First-principles data

monoclinic TaPtSe₄ in #15
functional: MS-B86bl
remark: doubtful: it includes the strain energy of another functional's geometry
formation energy: -0.40 eV per atom

rhombohedral Ga₂Al₂As₃Sb in #160, on the lattice of Ga2Al2P3Sb
functional: r²SCAN
Voigt–Reuss–Hill shear modulus: 43.10 GPa
aggregate Young's modulus Y (VRH): 112.4 GPa
elastic constant C11: 161.7 GPa
elastic constant C12: 65.23 GPa
elastic constant C13: 58.23 GPa

monoclinic Hf₄Zn₂In₅ in #10
functional: PBEsol
N(E) within ~0.4 eV of E_F: 0.420 states/eV per atom

ZrWNbC3 in P3m1
functional: r²SCAN
calculated band-gap energy: 0.00 eV

tetragonal MgHf₂Ni₉ in #123
functional: r²SCAN
net magnetization: 0.09 μB per atom

monoclinic In₄AlSb₅ in #8
functional: HSE06
mass density: 5.381 g/cm^3
average nearest-neighbor distance ⟨d_NN⟩: 2.768 Å
a-axis lattice constant: 15.16 Å
cell length b: 4.575 Å
lattice parameter c: 11.20 Å
β angle of the conventional unit cell: 119.5 °

Ag3Cu7 in C2/m
functional: r²SCAN
average Ag-site bond length (12 nearest neighbors): 2.668 Å

trigonal Zr₂Nb₂CN in #156
functional: HSE06
N(E) within ~0.2 eV of E_F: 0.460 states/eV per atom

monoclinic indium pyrosilicate (In₂Si₂O₇) in #11, +0.75% uniaxial strain along [100]
functional: r²SCAN
remark: doubtful
hole effective mass (harmonic mean over directions): 3.732 m0

tetragonal La₂Mg₅Si₃ in #99
functional: PET-MAD-S 1.6 (machine-learned potential)
elastic constant C44: 39.73 GPa
ν_H: 0.235
longitudinal wave velocity of the polycrystalline aggregate: 5.596 km/s
polycrystalline shear wave velocity: 3.294 km/s
Debye temperature (elastic): 384.0 K

tetragonal Ta₃Ni₄ in #139, +2% uniaxial strain along [100]
functional: PBEsol
N(E) within ~0.2 eV of E_F: 0.524 states/eV per atom
elastic strain energy: 2.562 meV atom⁻¹
stress along the uniaxial loading direction (positive for tension): 2.875 GPa

tetragonal Sc₃Ga in #139
functional: r²SCAN
mass density: 4.001 g/cm^3
average nearest-neighbor distance ⟨d_NN⟩: 2.974 Å
a-axis lattice constant: 4.206 Å
lattice parameter c: 9.602 Å
shortest Ga nearest-neighbor distance: 2.974 Å

Ti3Pt4 in I4/mmm
functional: rMS-RPBEl
N(E) within ~0.2 eV of E_F: 0.682 states/eV per atom

Ir7Sn in Fm-3m
functional: PBEsol
remark: doubtful
N(E) within ~0.2 eV of E_F: 0.789 states/eV per atom
elastic constant C44: 211.8 GPa

hexagonal LaGa₂ in #191, -2% uniaxial strain along [1-100]
functional: HISS
V/N: 23.5 Å3/atom
observed: unstrained LaGa2 (P6/mmm): volume 23.71 Å³/atom (diffraction)

monoclinic AgHgPS₂O₂ in #5
functional: PBEsol
remark: without LO-TO splitting
highest Γ-point phonon frequency: 1082 1/cm